Calculated properties

- Ta₃TiRh₂ in P4mm, #99: DFT-HSE06 volume 16.3 Å³ per atom
- MgCd₄O₅ in I-4, #82, -2.25% uniaxial strain along [001]: DFT-PBEsol volume 15.1 Å³ per atom
- Mg3Sc2Ru in P4/mmm: DFT-PBEsol volume 20.6 Å³ per atom
- FeNi₃Al₄ in P4/mmm, #123, +1.2% biaxial strain in the (100) plane: rev-vdW-DF2 volume 12.0 Å³ per atom
- BaZn₂P₂ in Fmmm, #69: DFT-HSE06 volume 20.7 Å³ per atom [experiment: BaZn2P2 (I4/mmm): volume 21.37 Å³/atom (diffraction)]
- Pd₂AlSn₃ in Pn-3m, #224: DFT-PBEsol volume 20.9 Å³ per atom
- Rb₂Ca₂SbBi in P4mm, #99: SevenNet-0 (machine-learned potential) (remark: doubtful: it relaxed to a cell whose proportions differ from the given one's by over 8%) volume 43.4 Å³ per atom
- InAl₄N₂P₃ in R3m, #160: PET-OMat-S (machine-learned potential) volume 17.6 Å³ per atom
- ScZrSi₂Sb₂ in P4mm, #99: DFT-HSE06 volume 20.3 Å³ per atom
- W3Zn2CdGe6 in Fmmm: DFT-PBEsol volume 15.8 Å³ per atom
- hcp Ag in P6₃/mmc, #194: DFT-r2SCAN volume 17.3 Å³ per atom [experiment: volume 17.81 Å³/atom (diffraction)]
- Ti₃WCN₃ in P4/mmm, #123: DFT-r2SCAN volume 9.7 Å³ per atom